Within PBE+U, LiFeAlF$_{6}$ (lithium iron aluminum fluoride) (space group P321, #150) is found to have a net moment of 0.44 μB/atom.
AsMn$_{2}$SbO$_{6}$ (space group R3m, #160) (-3% biaxial strain in the (0001) plane) was studied in GGA-PBE, where its net moment equals 0.80 μB/atom.
Within GGA-PBE, the Co-Ni-Cu-Al compound CoNiCuAl$_{3}$ (space group Pm, #6) (-2.25% biaxial strain in the (010) plane) is found to have a net moment of 0.10 μB/atom.
VCuI$_{2}$F (space group C2/m, #12) was studied in HSE03, where its net moment equals 0.00 μB/atom.
Experimentally, Fe0.3333Co0.3333Ni0.3333 (alloy, Fm-3m) at ambient pressure has a saturation moment per atom of 1.7 μB (5 K, SQUID magnetometry). the Fe-Co-Ni compound FeCoNi (space group I4mm, #107) (at 16 GPa) was studied in GGA-PBEsol, where its net moment equals 1.56 μB/atom.
Within GGA-PBEsol, PbTiN2 (space group P-6m2) is found to have a net moment of 0.25 μB/atom.
Within r²SCAN, the W-Ta-Ir-Co compound WTaIr$_{2}$Co$_{4}$ (space group Amm2, #38) (remark: doubtful) is found to have a net moment of 0.35 μB/atom.
Within PBE+U, Mn$_{4}$TiSnO$_{8}$ (manganese titanium tin oxide) (space group I-4m2, #119) is found to have a net moment of 0.00 μB/atom.
Within r²SCAN, Na$_{3}$Tl$_{3}$FeO$_{4}$ (sodium thallium iron oxide) (space group P6$_{3}$mc, #186) is found to have a net moment of 0.00 μB/atom.
Within GGA-PBEsol, the Co-In-Cu compound Co$_{2}$InCu (space group Cm, #8) is found to have a net moment of 0.65 μB/atom.
Within GGA-PBE, MoMnZnAl9 (space group P-6m2) is found to have a net moment of 0.11 μB/atom.
Mn$_{3}$Fe$_{3}$GaGe (manganese iron gallium germanide) (space group P4mm, #99) was studied in WC, where its net moment equals 1.51 μB/atom.
Within WC, Ni$_{4}$MnGe$_{3}$ (nickel manganese germanide) (space group I4/mmm, #139) (on the lattice of Ni4MnCu3) is found to have a net moment of 0.38 μB/atom.
Sr2TiRuO6 (space group I4/m) (-1.2% biaxial strain in the (001) plane) was studied in rev-vdW-DF2, where its net moment equals 0.20 μB/atom.
Within GGA-PBEsol, the Ti-Co-Mn compound TiCo$_{2}$Mn (space group Fm-3m, #225) is found to have a net moment of 1.22 μB/atom.
In the lab, CrTe (P63/mmc) shows a saturation moment per atom of 1.25 μB. Within GGA-PBEsol, NiAs-type CrTe (space group P6$_{3}$/mmc, #194) (remark: not the ground state) is found to have a net moment of 0.00 μB/atom.